Simulation summary

AgCuVO4 (No. 62) by r²SCAN+U => atomic volume 12.0 A^3/atom
Al2VO4 (No. 74) by r²SCAN+U => bulk modulus 216 GPa
Ca4In2N (I41/amd) by DFT (PBEsol) => atomic volume 24.1 A^3/atom
V2Mo2O11 (No. 44) by r²SCAN+rVV10 => formation energy per atom -2.25 eV per atom
SrO2 (No. 139) by r2SCAN meta-GGA (remark: without LO-TO splitting) => highest-frequency Γ mode without LO–TO splitting 928 cm-1; vs expt.: highest zone-centre phonon 865 cm⁻¹ (powder, Raman)
zircon (ZrSiO4), temperature: 300, grain: 20 by r2SCAN meta-GGA => largest principal value of the r2SCAN BTE lattice thermal conductivity tensor at 300 K 24.16 W/(m K), average lattice thermal conductivity κ_L at 300 K without isotope scattering (Boltzmann transport equation, r2SCAN) 21.94 W/(m K), 4ph scattering rate Γ_4ph normalised by the total rate for heat-carrying modes at 300 K (BTE with r2SCAN force constants) 3.7 %, thermal-conductivity-weighted median phonon mean free path at 300 K from r2SCAN BTE calculations 54.3 nm, a-axis lattice thermal conductivity at 300 K (r2SCAN, phonon BTE) 20.19 W/(m K), κ_lat,b (300 K, BTE, r2SCAN) 20.19 W/(m K); vs expt.: thermal conductivity 0.0401 W/(cm K) (zircon, single crystal, in the basal plane, 318.7 K, natural crystal with some impurity)
ScCoB4 (No. 65), spin-orbit: if heavy by r2SCAN meta-GGA => r2SCAN electron-phonon resistivity at 300 K in the lowest-resistivity direction, including any SOC correction 14.71 μΩ-cm, r2SCAN electrical resistivity anisotropy ratio (max/min, including any SOC correction) 1.55, phonon-limited resistivity at 77 K from the Ziman formula (r2SCAN, including any spin-orbit correction) 0.73 μΩ-cm, phonon-limited TCR at 300 K 0.534 % per K, electron Drude lifetime τ_D at T = 300 K from r2SCAN, with spin–orbit correction if any 20.3 fs, bare plasma frequency from the r2SCAN functional, after any correction for spin-orbit effects 3.54 eV
CaAg11Al (No. 12) by r2SCAN meta-GGA => mass density 8.58 g/cm³, ΔE vs. competing phases 15 meV atom⁻¹, cohesive energy per atom 2.95 eV per atom, total DOS at the Fermi energy 0.29 per eV per atom
Be8Al2SiO11(BO3)F (No. 160) by r2SCAN meta-GGA => mass density 3.06 g/cm³, cohesive energy per atom 6.18 eV per atom
Cu6Be6Zn (No. 139) by r2SCAN meta-GGA => atomic volume 9.9 A^3/atom
ZnNiO2 (R-3m), temperature: 300 by Boltzmann equation in r²SCAN+U (remark: without scattering by spins) => r2SCAN+U direction-averaged lattice thermal conductivity κ_L at 300 K 12.3 W/(m K), smallest principal value of the lattice thermal conductivity tensor at 300 K from the Boltzmann transport equation with r²SCAN+U 12.32 W/(m K), κ_lat anisotropy ratio (max/min) at 300 K from BTE calculations using r2SCAN with a Hubbard U correction 1.00
CaCu2Ga (Pnma) by r2SCAN meta-GGA => atomic volume 17.6 A^3/atom